{"compound": "rock-salt BrLi", "method": "HSE06+D3", "computed E_gap [eV]": 6.60, "measured": "optical gap = 7.2 eV (lowest absorption peak)"}